{"formula": "YLuNi2Sb2", "sg": "P-4m2, #115", "xc": "HSE06", "calculated bandgap [eV]": 0.43}
{"formula": "GeSiSO3", "sg": "P1, #1", "xc": "PBE", "calculated bandgap [eV]": 3.25}
{"formula": "(110)-oriented zinc-blende cadmium sulfide surface", "case": "film thickness 6.3 Å", "xc": "HSE06@PBE", "calculated bandgap [eV]": 2.60, "experimental value": "bulk CdS (sphalerite, F-43m): band gap = 2.42 eV (298 K)"}
{"formula": "Zn2HfGeO6", "sg": "R3, #146", "xc": "PBE", "calculated bandgap [eV]": 3.13}
{"formula": "(001)-oriented ordered Si0.5Ge0.5 surface", "sg": "C2/c, #15", "case": "film thickness: 13.9 Å, termination: H", "xc": "HSE06@PBE", "calculated bandgap [eV]": 1.56, "experimental value": "Si0.5Ge0.5 (alloy, amorphous): optical gap = 1.43 eV (film, hydrogenated a-Si,Ge:H, about 50 at.% Ge, magnetron sputtered, Tauc plot)"}
{"formula": "(110)-oriented indium phosphide surface", "case": "film thickness 8.4 Å", "xc": "PBE0@PBE", "calculated bandgap [eV]": 2.45, "experimental value": "bulk InP (F-43m): band gap = 1.34 eV (298 K)"}
{"formula": "(11-20)-oriented ordered Ba0.5Ca0.5F2 surface", "sg": "R-3m, #166", "case": "film thickness 8.3 Å", "xc": "revPBE", "remark": "doubtful", "calculated bandgap [eV]": 6.30}
{"formula": "Ga3AsP2", "sg": "Cc", "xc": "r2SCAN", "calculated bandgap [eV]": 1.76}
{"formula": "ordered Sn0.5Si0.5C", "sg": "P-4m2, #115", "xc": "HSE06", "calculated bandgap [eV]": 2.04}
{"formula": "WO2", "sg": "P21/c", "xc": "PBEsol", "calculated bandgap [eV]": 0.00}
{"formula": "ScAlO3", "sg": "R3c", "xc": "PBEsol", "calculated bandgap [eV]": 4.65}
{"formula": "Sc3CuS3TeSe", "sg": "P-6, #174", "xc": "LDA", "calculated bandgap [eV]": 0.90}
{"formula": "tellurium", "case": "slab model of the (0001) surface, thickness ~12 Å, S replacing the outermost Te atoms", "xc": "r²SCAN+D3(BJ)", "calculated bandgap [eV]": 0.00}
{"formula": "(001)-oriented β-platinum(II) iodide surface", "case": "film thickness 13.6 Å", "xc": "PBEsol", "calculated bandgap [eV]": 0.61}
{"formula": "ordered GeTe0.75Se0.25", "sg": "R3m, #160", "xc": "r2SCAN", "remark": "doubtful", "calculated bandgap [eV]": 0.48}
{"formula": "Si9C", "sg": "R3m", "xc": "r2SCAN", "calculated bandgap [eV]": 0.00}
{"formula": "Pb4Sn2Sb2O13", "sg": "Imm2, #44", "xc": "PBEsol0", "calculated bandgap [eV]": 3.01}
{"formula": "tungsten disulfide", "sg": "P63/mmc, #194", "xc": "HSE06@PBE", "calculated bandgap [eV]": 1.34, "experimental value": "band gap = 1.3 eV (2H, bulk)"}
{"formula": "Ge2BiSbTe5", "sg": "Cm", "case": "(010) surface, 6.1 Å film", "xc": "r2SCAN", "calculated bandgap [eV]": 0.75}
{"formula": "Ag", "case": "(0001) film, about 14 Å thick, with Rh for the outermost Ag", "xc": "PW91", "calculated bandgap [eV]": 0.00}
{"formula": "(110)-oriented cesium chloride surface", "sg": "Pm-3m, #221", "case": "film thickness 8.4 Å", "xc": "PBE", "calculated bandgap [eV]": 4.44, "experimental value": "bulk CsCl (Pm-3m): band gap = 8.2 eV"}
{"formula": "(11-20)-oriented ordered Ga0.25Al0.75N surface", "sg": "P3m1, #156", "case": "film thickness 7.9 Å", "xc": "HSE06@PBE", "calculated bandgap [eV]": 3.57, "experimental value": "Ga0.25Al0.75N (alloy, wurtzite, P63mc): band gap = 5.25 eV (film, 300 K, deep-UV photoluminescence)"}
{"formula": "(110)-oriented NaCl-type sodium hydride surface", "case": "film thickness 8.5 Å", "xc": "HSE06", "calculated bandgap [eV]": 3.58}
{"formula": "(110)-oriented ordered Ge0.5Si0.5O2 surface", "sg": "C2221, #20", "case": "film thickness 15.2 Å", "xc": "PBE0@PBE", "calculated bandgap [eV]": 6.59}